Simulation summary

1. ZrPt₂NiGe₄ (space group Pm), under uniaxial strain of +1% in the [010] direction: PBE volume per atom 17.3 A^3/atom
2. HfSe₂ (hafnium diselenide) (space group P3̄m1), external pressure of 2 GPa: HSEsol (remark: doubtful: the step to a band edge, which was taken from another method's bands, may not hold here) calculated lowest direct bandgap 1.895 eV; vs experiment: HfSe2 (1T, P-3m1) at ambient pressure: smallest direct gap 2.02 eV (reflectivity)
3. cubic double perovskite Sr₂GaSbO₆: HSE06@PBE calculated lowest direct bandgap 2.800 eV
4. Ti₂Ta₂Ir₅Ni (space group P4mm): PET-OMat-S (machine-learned potential) E_form -0.54 eV per atom